DFT results

ordered Cd0.5Zn0.5S0.625Se0.375 [R3m] was studied in GGA-PBEsol (remark: without LO-TO splitting), where its highest optical phonon frequency at Γ equals 328 cm^-1.

Within GGA-PBEsol, MnPtRhZn [F-43m] is found to have an enthalpy of formation of -0.4 eV per atom.

F5N2Sb [Immm] was studied in HSE06+D3(BJ), where its enthalpy of formation equals -1.7 eV per atom.

Within r²SCAN, Al3PtTiW [Amm2] is found to have a lattice parameter along the a axis of 4.194 angstrom, a unit-cell edge length b of 3.640 angstrom, a cell parameter along the c axis of 11.82 angstrom, a mass density of 9.342 g/cm3 and a mean nearest-neighbour distance of 2.631 angstrom.

AlGeO3 [P-31m] (at 10 GPa) was studied in HSE, where its computed Eg^dir equals 5.761 eV.

Within HSE, Si2Te3 [P-31m] (remark: doubtful: it includes the strain energy of another functional's geometry) is found to have an enthalpy of formation of 0.0 eV per atom. In experiments on Si2Te3 (P-31c), the formation enthalpy is -18.3 kcal/mol, or -0.159 eV/atom (mass spectrometry of vapour).

Cd2PbSeSnTe3 [Pm] was studied in DFT-LDA, where its computed Eg^dir equals 0.546 eV.

Al9NbTi2 [Fmmm] was studied in BEEF-vdW, where its polycrystalline transverse sound velocity equals 5.086 km/s and its elastic Debye temperature θD equals 662.9 K.

Within PET-OMat-S (machine-learned potential), CoPrSi [P4/nmm] (remark: doubtful: it relaxed to a cell whose proportions differ from the given one's by over 8%) is found to have an enthalpy of formation of -0.7 eV per atom.

Within rigid-ion Morse (force field), Ba2GeO4 [Fddd] (remark: without LO-TO splitting) is found to have a highest optical phonon frequency at Γ of 860 cm^-1.

Within HSE, AsBaO6Sb [P312] (at a pressure of 16 GPa) is found to have a computed Eg^dir of 5.837 eV.

Within GGA-PBEsol, BaBi2O6Zr [R-3] (at a pressure of 3 GPa) is found to have a lowest zone-centre optic mode frequency (negative when imaginary) of 52.90 cm^-1, an ε∞ (isotropic average) of 5.340, a zero-frequency electronic refractive index (directional average) of 2.311 and an extraordinary minus ordinary refractive index of -0.064.

C4Ru3W [R3m] was studied in GGA-PBEsol, where its lowest zone-centre optic mode frequency (negative when imaginary) equals 142.2 cm^-1.

Ga6InP7 [R3m] (+2% (0001) biaxial strain, out-of-plane dimension fixed) was studied in r²SCAN, where its computed band gap equals 1.4 eV.

Within GGA-PBEsol, SrMg5As4 [P-3m1] is found to have an atomic volume of 23 Å^3/atom.

Al3Ge2Mg3Pd [P-62m] was studied in optB88-vdW (remark: doubtful: it includes the strain energy of another functional's geometry), where its enthalpy of formation equals -0.4 eV per atom.

monoclinic O3Y2 was studied in mTASK, where its computed Eg^dir equals 6.266 eV. As measured, O3Y2 (cubic, Ia-3) has a band gap of 5.6 eV.

Within PET-OMat-S (machine-learned potential), NiTa2V3 [R-3m] is found to have an atomic volume of 15 Å^3/atom.

Within PET-MAD-S 1.6 (machine-learned potential), ZnS [P3m1] (+1% biaxial strain in the (10-10) plane) (remark: without LO-TO splitting) is found to have a highest optical phonon frequency at Γ of 338 cm^-1. In the lab, unstrained ZnS (F-43m) shows a highest zone-centre phonon of 276.9 cm⁻¹ (inelastic neutron scattering at room temperature).

Within HISS, Cd2Ru [I4/mcm] is found to have an atomic volume of 19 Å^3/atom.

Ag2Rh3Sb [P-3m1] was studied in GGA-PBEsol, where its incompressibility equals 189 GPa.

Within WC, Al4As3Bi2In [Imm2] (with the lattice vectors of InAl4As3Sb2) is found to have a computed Eg^dir of 0.297 eV.

Cu2SSe3SnZn [Cm] was studied in MACE-MPA-0 (machine-learned potential), where its enthalpy of formation equals -0.4 eV per atom.

GeO8Zr3 [I-42m] was studied in PET-MAD-S 1.6+D3(BJ) (machine-learned potential), where its atomic volume equals 11 Å^3/atom. In the lab, it shows a volume of 10.91 Å³/atom (diffraction).

FePt2Sb [I4/mmm] (with the lattice vectors of FeRh2Sb) was studied in SevenNet-l3i5 (machine-learned potential), where its lowest zone-centre optic mode frequency (negative when imaginary) equals 95.95 cm^-1.

Within TM, AgBaGa3 [I-4m2] (with the lattice vectors of BaMgGa3) is found to have a computed band gap of 0.0 eV.

ordered Hf0.5Zr0.5GeO4 [I-4m2] ((100) in-plane biaxial strain of -1.5%) was studied in HSE, where its computed band gap equals 6.5 eV.

S4Se2Ti2Zr [P3m1] was studied in r²SCAN+D3(BJ), where its lattice parameter along the a axis equals 3.543 angstrom, its cell parameter along the c axis equals 17.55 angstrom, its mass density equals 4.117 g/cm3, its mean nearest-neighbour distance equals 2.497 angstrom, its shortest bond length from S to its first coordination sphere equals 2.423 angstrom and its largest S–ligand distance in the first coordination shell equals 2.521 angstrom.

Within SCAN+rVV10, AlMoNi [P-6m2] is found to have an enthalpy of formation of -0.1 eV per atom.

ordered Rb0.5Cs0.5Br [R-3m] was studied in BEEF-vdW, where its atomic volume equals 48 Å^3/atom.

AsIn7P2Sb4 [R3m] was studied in PET-OMAD-S (machine-learned potential) (remark: without LO-TO splitting), where its highest optical phonon frequency at Γ equals 297 cm^-1.

LaMnFeSi2 [I-4m2] was studied in GGA-PBEsol, where its enthalpy of formation equals -0.6 eV per atom.